CaY2Al3Si3 [P-62m]
functional: r2SCAN meta-GGA
V/N: 21 Å³/atom

Co3MnY2 [C2/c]
functional: r2SCAN meta-GGA
maximum local magnetic moment: 3.29 μ_B
Js: 0.74 T
spin polarization ratio at the Fermi energy (absolute value): 35 %
energy of the lowest non-ferromagnetic order relative to the ferromagnetic state: 95 meV per magnetic atom

Co2Ba2O5 [C2/c]
functional: r2SCAN+U
crystal density: 5.41 g cm⁻³

Rb2AgAsS4 [P-1]
functional: GW (G0W0 from HSE06)
computed energy band gap: 3.6 eV

ordered Cs0.5K0.5F [Fd-3m]
functional: r2SCAN meta-GGA
crystal density: 3.83 g cm⁻³
signed distance to the hull of all other phases (positive above): 23 meV atom⁻¹
cohesive energy: 3.69 eV per atom

BeCo2 [Fd-3m]
functional: r2SCAN meta-GGA
crystal density: 7.37 g cm⁻³
signed distance to the hull of all other phases (positive above): 102 meV atom⁻¹
cohesive energy: 4.43 eV per atom
density of states at the Fermi energy: 0.63 per eV per atom

SbAsF8 [P21/m]
functional: r2SCAN+D4
V/N: 14 Å³/atom
lab value: volume 15.48 Å³/atom (diffraction)

TlClO2 [P-421m]
functional: HSE06 hybrid DFT
computed energy band gap: 2.6 eV

Sr2PI [P63/mmc]
functional: HSEsol
magnetic moment: 0.0 μ_B/atom

KCrO2 [P63/mmc]
functional: r2SCAN+rVV10
formation enthalpy: -2.2 eV per atom

Rh6Os3Hf7Mg2 [P-3m1]
functional: GGA-PBE
V/N: 17 Å³/atom

NiSeO4·H2O [C2/c]
functional: r2SCAN+U
maximum local magnetic moment: 1.72 μ_B
Js: 0.00 T
energy of the lowest non-ferromagnetic order relative to the ferromagnetic state: -4 meV per magnetic atom

RuP3 [P-1]
functional: the learned potential PET-MAD, at its own relaxed structure and not DFT's
equilibrium volume predicted by a machine-learned interatomic potential: 15.91 Å³/atom
formation energy ΔEf with structures relaxed and evaluated by a machine-learned interatomic potential: -0.539 eV per atom
formation energy with respect to competing phases, with relaxations and energies from the same ML interatomic potential: 60 meV atom⁻¹

Ac6CoIn2 [Immm]
functional: r2SCAN meta-GGA
crystal density: 8.13 g cm⁻³
signed distance to the hull of all other phases (positive above): 50 meV atom⁻¹
cohesive energy: 3.65 eV per atom
density of states at the Fermi energy: 0.86 per eV per atom

InBi (indium monobismuthide) [P6/mmm]
functional: r2SCAN meta-GGA
formation enthalpy: 0.1 eV per atom

LaH(CN2) [P21/m]
functional: r2SCAN+rVV10
magnetic moment: 0.0 μ_B/atom

Mn2ThB2 [I4/mmm]
functional: r2SCAN meta-GGA
formation enthalpy: -0.3 eV per atom

Cr2GeO4F2 [P42/mnm]
functional: GGA-PBE
magnetic moment: 0.0 μ_B/atom

BiPO4 (bismuth orthophosphate) [P21/m]
functional: GGA-PBE
formation enthalpy: -1.9 eV per atom
lab value: BiPO4 (monoclinic, P21/c): formation enthalpy -1173 kJ/mol

Rb2TlB3F12 [Imm2]
functional: GGA-PBE
formation enthalpy: -2.9 eV per atom

ReO3Cl [P21/c]
functional: r2SCAN+rVV10
formation enthalpy: -1.5 eV per atom

Lu2(CN2)3 (lutetium carbodiimide) [R32]
functional: HSE06 hybrid DFT
computed minimum direct band gap: 4.99 eV

CsGaHP3O10 [C2]
functional: DD-r2SCANH with spin-orbit coupling
Eg^dir − Eg (DD-r2SCANH): 0.07 eV

SnHfY [Pnma]
functional: r2SCAN meta-GGA
V/N: 26 Å³/atom